At the r2SCAN level, Fe3Ge (space group No. 221) (+0.8% equibiaxial strain in (001)) shows a density of states within about 0.2 eV of the Fermi level of 0.390 states/eV per atom, a mean Fermi velocity of 5.328 10⁵ m/s, a spin polarisation near the Fermi level of 7.45 %, a largest spin moment on one atom of 2.759 μB, an energy relative to the unstrained cell of 0.823 meV/atom and a mean in-plane stress, positive in tension of 1.371 GPa. In experiments on unstrained Fe3Ge (Pm-3m), the ordered moment is 2.2 μB (for Fe, by magnetisation measurements).

According to CAM-B3LYP, HgCN2 (space group No. 14) (under biaxial strain of +3% in the (010) plane, other dimensions fixed) has a calculated band gap of 6.2 eV.